DFT results

crystal; space group; case; expt.; theory; result
Ga5AlAs2Sb4; Cm, monoclinic; neutral antimony vacancy (site 4 of 4), cell size N_atoms = 36; -; r2SCAN meta-GGA; "mean outward shift of the defect site's first shell of neighbours -0.309 Å; largest shift of a host atom 0.649 Å"
LiZrNiIn; F-43m, cubic; neutral nickel vacancy, 32-atom cell, μi = μi(pure element); -; DFT (PBEsol); formation energy 2.65 eV
CaCrMnP2; I-4m2, tetragonal; sodium-on-calcium substitution, 1 out of 5; -; PBEsol+DMFT; "largest lasting moment of a d shell in the paramagnet 1.575 μB; largest instantaneous moment of a d shell 2.383 μB"
Ga4SeS3Te2; Cm, monoclinic; -; -; PET-MAD-S 1.6 (machine-learned potential); "transverse speed of sound in a polycrystal 2.178 km/s; elastic Debye temperature 239.9 K"
Zr3RuRh2; P-3m1, trigonal; hafnium-on-zirconium substitution (next to 5 Rh and 3 Ru), 1 out of 18; -; DFT (PBEsol); density of states within about 0.4 eV of the Fermi level 0.856 states/eV per atom
CdI2-type hafnium disulphide; -; -; -; rev-vdW-DF2; formation energy -1.73 eV/atom
Ca3Mg4Y2; P-3m1; (10-10) surface, 9.5 Å film; -; r2SCAN meta-GGA; "mean distance to the nearest neighbour 3.287 Å; distance between the film's outermost nuclei 7.760 Å; shortest distance between two atoms 3.181 Å"
La2Y2SnGeO; Cmcm, orthorhombic; -; -; SevenNet-0 (machine-learned potential); bulk modulus 67 GPa
Ba2Ag2CoO2Se2(100) surface; I4/mmm, tetragonal; 6.0-Å-thick slab; -; DFT (PBEsol); surface energy 0.83 J/m2
Au6Ag2Zn3; C2/m, monoclinic; -; -; DFT (PBEsol); volume 16.1 Å³/atom
Mg4La2IrRh(010) surface; Amm2, orthorhombic; 4.1-Å-thick slab; -; HSE06 hybrid DFT; work function 3.02 eV
TaRhCoZn; F-43m, cubic; -; -; DFT-LDA; "density of states within about 0.2 eV of the Fermi level 0.882 states/eV per atom; mean Fermi velocity 2.508 10⁵ m/s; largest spin moment on one atom 0.000 μB"
NiHfAs2; Pnma; (001) surface, 6.5 Å film; -; DFT (PBEsol); density of states within about 0.2 eV of the Fermi level 0.571 states/eV per atom
K2CdO2; Pbcn, orthorhombic; -; -; DFT (PBEsol); calculated smallest direct gap 1.469 eV
CsVMo2O8; P-3m1, trigonal; -; volume 18.45 Å³/atom (diffraction); DFT (PBEsol); volume 18.5 Å³/atom
Al2Se5; C2/m; sheet, 4 layers; -; TASK; ionization energy 5.51 eV